Computed values

| formula | symmetry | functional | average volume per atom [A^3/atom] | measured |
|---|---|---|---|---|
| ZnCd2SeTe2 | Cm | r²SCAN | 30.7 | - |
| Mo | Ibam | GGA-PBEsol | 15.6 | Mo (Im-3m): volume 15.59 Å³/atom (diffraction) |
| Rb6OTe2 | P-3m1 | vdW-DF3-opt2 | 36.1 | - |
| CaTlO6I | P312 | r2SCAN+D3(BJ)-ATM | 14.0 | - |